formula	space group	system	theory	remark	result	measured
Pb5HgS6	P-6m2	-	r2SCAN+SOC	-	average volume per atom 31.1 Å^3/atom	-
MnPd2	Pnma	[001] axis strained uniaxially by +0.5%	DFT-PBEsol	-	near-Fermi-level density of states (DOS, window half-width ≈ 0.4 eV) 0.551 states/eV per atom; maximum atom-resolved spin moment 3.768 μB; energy difference ΔE with respect to the unstrained lattice 0.215 meV/atom; axial stress under uniaxial loading (tensile positive) 0.979 GPa	unstrained MnPd2 (orthorhombic, Pnma): ordered moment = 4 μB (powder, for Mn, sample with 32 at% Mn, neutron diffraction)
NaCaAsO4	Pnma	(001) biaxial strain, ε_∥ = +4.5%, ε_⊥ = 0	DFT-PBE	-	average nearest-neighbor distance ⟨d_NN⟩ 1.935 Å; d_min(O–first shell) 1.710 Å; longest O bond length in the first coordination shell 1.738 Å	-
NbSSe	R3m	on the lattice of MoSSe	DFT (LDA)	-	near-Fermi-level density of states (DOS, window half-width ≈ 0.2 eV) 0.854 states/eV per atom; mean magnitude of the group velocity on the Fermi surface 2.387 10⁵ m/s	-
GaB4N3As2	R3m	on the lattice of GaB4N3P2	DFT-PBEsol	-	average nearest-neighbor distance ⟨d_NN⟩ 1.650 Å; average As-site bond length (first coordination sphere) 1.926 Å	-
wurtzite magnesium sulfide	-	Cmc21 symmetry before relaxation	DFT-PBEsol	-	B_0 58 GPa	MgS (Fm-3m): bulk modulus = 78.9 GPa
Ti3GaN4	Pm-3m	-	DFT-PBE	-	B_0 246 GPa	-
WGe2SiO8	Cmm2	-	DFT-PBE	doubtful: it includes the strain energy of another functional's geometry	formation energy -1.80 eV per atom	-
GePN3	Amm2	-	MACE-MPA-0 (machine-learned potential)	-	Hill shear modulus 105.2 GPa; VRH-averaged elastic modulus E 262.4 GPa; polycrystalline Poisson's ratio ν (Hill average) 0.247; polycrystalline longitudinal elastic wave velocity v_l 8.898 km s⁻¹; polycrystalline transverse sound velocity 5.157 km s⁻¹; Debye characteristic temperature from elastic data 739.6 K	-
anatase TiO2	I41/amd	-	GFN1-xTB (tight binding)	without LO-TO splitting	highest optical phonon frequency at Γ 536 1/cm	highest zone-centre phonon = 639 cm⁻¹ (anatase, powder, Raman)
Ag4In7Sn	P-43m	-	MACE-MPA-0 (machine-learned potential)	-	average volume per atom 25.4 Å^3/atom	-
BaSrTa2O6	P4/mmm	-	DFT (LDA)	doubtful: it includes the strain energy of another functional's geometry	formation energy -3.50 eV per atom	-
Mg5Hg3S4Se4	R3m	(0001)-plane biaxial strain: +1.5%	DFT-PBE	-	average volume per atom 26.8 Å^3/atom	-
rutile tin dioxide	-	[001] axis strained uniaxially by +1%	HSE06@PBE	-	calculated VBM–CBM gap 2.65 eV	SnO2 (P42/mnm): band gap = 3.5 eV (n-type electrode)
ordered Hf0.25Ti0.75Si	P21/m	P21/m configuration, 40% heteroatomic pairs	MACE-MPA-0 (machine-learned potential)	-	energy relative to the P21/m ordering with 30% unlike pairs -1.111 meV/atom	-
V6Fe16Si7	Fm-3m	-	DFT-PBE	-	formation energy -0.31 eV per atom	-
ordered Ti1.5Zr0.5N	Amm2	under 15 GPa	DFT-PBEsol	-	near-Fermi-level density of states (DOS, window half-width ≈ 0.2 eV) 0.473 states/eV per atom	-
wurtzite zinc sulfide	P63mc	(0001)-plane biaxial strain: -1.2%	DFT-PBE	-	static dielectric constant ε_0 9.0	unstrained ZnS (phase not stated): static permittivity = 8.32 (298 K, component 11, clamped, at 10 kHz)
SrWO4	I41/amd	-	DFT (LDA)	-	calculated lowest direct bandgap 4.407 eV	-
ordered In0.5Ga0.5Se	R3m	(0001)-plane biaxial strain: -1.6%	PBE0@PBE	-	calculated VBM–CBM gap 1.77 eV	-
B2 MgPd	-	[001] axis strained uniaxially by +3%	PET-MAD-S 1.6 (machine-learned potential)	-	average volume per atom 15.7 Å^3/atom	unstrained MgPd (Pm-3m): volume = 15.19 Å³/atom (diffraction)
Bi2CoAlO6	P4/mmm	-	MACE-MPA-0 (machine-learned potential)	-	lowest q = 0 optical phonon frequency ν_opt (minus sign if imaginary) -243.8 1/cm	-
HfZrMoN3	P3m1	(0001)-plane biaxial strain: -1.2%	DFT (LDA)	-	average volume per atom 10.6 Å^3/atom	-
ordered Zr0.5Ti0.5S2	P-3m1	-	DFT (LDA)	-	average volume per atom 19.1 Å^3/atom	-